Calculations on orthorhombic Mg6CuAl [Amm2] with r2SCAN+rVV10 (remark: doubtful) yield a N(E) within ~0.2 eV of EF of 0.280 states/eV per atom.
With AM05, we obtain for CaAgCu [P4/nmm] a N(E) within ~0.2 eV of EF of 0.462 states/eV per atom.
Calculations on orthorhombic Hf2InB2 [Cmmm] (using the Ti2InB2 cell parameters) with PBEsol yield a N(E) within ~0.2 eV of EF of 0.266 states/eV per atom, a direction-averaged Drude plasma frequency of 4.691 eV and a ⟨ρλ⟩ (orientational average) of 14.66 10⁻¹⁶ Ω m².
Calculations on tetragonal AgSn4 [I4/mmm] with vdW-DF-cx (remark: doubtful) yield a N(E) within ~0.2 eV of EF of 0.471 states/eV per atom.
With SG4, we obtain for tetragonal Ni5AsTe2 [I4/mmm] a N(E) within ~0.2 eV of EF of 0.731 states/eV per atom.
With PBEsol, we obtain for delta-tungsten mononitride [P-6m2] (under +5.4% shear between [1-100] and [11-20]) a N(E) within ~0.2 eV of EF of 0.512 states/eV per atom, a Fermi-surface average of vF of 7.066 10⁵ m/s, an E(ε) − E(0) of 23.02 meV/atom and a shear component of the stress tensor of 13.10 GPa.
Calculations on Ag2AsS3 [Imm2] (-4.5% biaxial strain in the (100) plane) with HSE06 (remark: doubtful: it relaxed to a cell whose proportions differ from the given one's by over 8%) yield a N(E) within ~0.2 eV of EF of 0.183 states/eV per atom, an E(ε) − E(0) of 25.07 meV/atom and a half-trace of the in-plane stress tensor (compression negative) of -3.898 GPa.
With HSE06, we obtain for tetragonal SrAgZnGe2 [I-4m2] a N(E) within ~0.2 eV of EF of 0.183 states/eV per atom.
With WC, we obtain for Ru2CuAl [Pmmm] a N(E) within ~0.2 eV of EF of 1.358 states/eV per atom and a Fermi-surface average of vF of 3.253 10⁵ m/s.
Calculations on tetragonal Pt2PdGa [P4/mmm] with HSE06 yield a N(E) within ~0.2 eV of EF of 0.364 states/eV per atom, a Fermi-surface average of vF of 8.352 10⁵ m/s, a G_VRH of 58.13 GPa, a VRH Young's modulus of 159.3 GPa, a C11 of 306.4 GPa and a C12 of 124.7 GPa.
Calculations on hexagonal Ti6PdSn2 [P-62m] with PBEsol yield a N(E) within ~0.2 eV of EF of 0.965 states/eV per atom, a G_VRH of 53.71 GPa, a VRH Young's modulus of 141.5 GPa, a C11 of 199.8 GPa, a C12 of 107.0 GPa and a C13 of 101.1 GPa.
Calculations on tetragonal HfPtCu2 [P4/mmm] with HSE06 yield a N(E) within ~0.2 eV of EF of 0.730 states/eV per atom.
Calculations on tetragonal ScZrTi2P2 [I4mm] with WC yield a N(E) within ~0.2 eV of EF of 0.744 states/eV per atom.
Calculations on tetragonal PtNi2Ge3 [P4/mmm] with PBEsol yield a N(E) within ~0.2 eV of EF of 0.497 states/eV per atom.
With HSE06, we obtain for cubic MnCo7 [Fm-3m] a N(E) within ~0.2 eV of EF of 0.351 states/eV per atom, a spin polarisation of the electronic states near the Fermi level of -29.97 % and a largest on-site spin moment of 3.780 Bohr magnetons.
Calculations on cubic Fe3Ge [Pm-3m] (ε_biax = +1.6% in the (001) plane, all other strains zero) with LDA+SOC yield a N(E) within ~0.2 eV of EF of 0.985 states/eV per atom, a largest on-site spin moment of 2.165 Bohr magnetons and a maximum on-site orbital magnetic moment (absolute value) of 0.069 Bohr magnetons. When unstrained Fe3Ge (Pm-3m) is measured, the ordered moment is 2.2 μB (for Fe, magnetization and Mossbauer spectroscopy).
With PBEsol, we obtain for CoBi2O6 [P-31m] (+2.4% uniaxial strain along [0001], other dimensions held) (remark: doubtful: two programs disagree under PBEsol) a N(E) within ~0.2 eV of EF of 0.464 states/eV per atom, a spin polarisation of the electronic states near the Fermi level of -66.05 %, a largest on-site spin moment of 2.439 Bohr magnetons and a longitudinal stress in uniaxial tension (+) or compression (−) of 1.418 GPa.
Calculations on trigonal Rh3Ag2Sb [P-3m1] with r2SCAN+SOC yield a N(E) within ~0.2 eV of EF of 0.798 states/eV per atom.
With r2SCAN, we obtain for tetragonal ZrPd2Au [I4/mmm] (under 10 GPa pressure) a N(E) within ~0.2 eV of EF of 0.305 states/eV per atom and a Fermi-surface average of vF of 6.257 10⁵ m/s.
With PBEsol, we obtain for rhombohedral SrIrCuZn [R3m] a N(E) within ~0.2 eV of EF of 0.449 states/eV per atom, a Fermi-surface average of vF of 4.785 10⁵ m/s, a G_VRH of 30.19 GPa, a VRH Young's modulus of 79.43 GPa, a C11 of 174.2 GPa and a C12 of 80.71 GPa.
With r2SCAN+SOC, we obtain for V3Zn [P4/mmm] a N(E) within ~0.2 eV of EF of 0.881 states/eV per atom and a Fermi-surface average of vF of 2.755 10⁵ m/s.
With PBEsol, we obtain for orthorhombic TaW2 [Cmcm] (using the TaNb2 cell parameters) a N(E) within ~0.2 eV of EF of 0.468 states/eV per atom.
Calculations on tetragonal CaZnSi [P4/nmm] with LDA yield a N(E) within ~0.2 eV of EF of 0.179 states/eV per atom.
With SCAN, we obtain for tetragonal Sr4ZnAl [P4/mmm] (remark: doubtful) a N(E) within ~0.2 eV of EF of 0.761 states/eV per atom.